{"compound": "RbCuZrSe3", "space_group": "Cmcm", "method": "r2SCAN+D3", "lattice constant a [Å]": 3.886, "lattice constant b [Å]": 15.052, "lattice constant c [Å]": 10.175, "expt.": "a = 3.895 Å (single crystal, 293 K, single-crystal X-ray diffraction, on the paper's own axes)"}
{"compound": "NbSe₃ (niobium triselenide)", "space_group": "P2₁/m", "method": "r2SCAN+rVV10", "lattice constant a [Å]": 10.087, "lattice constant b [Å]": 3.495, "lattice constant c [Å]": 15.586, "cell angle β [degrees]": 108.17}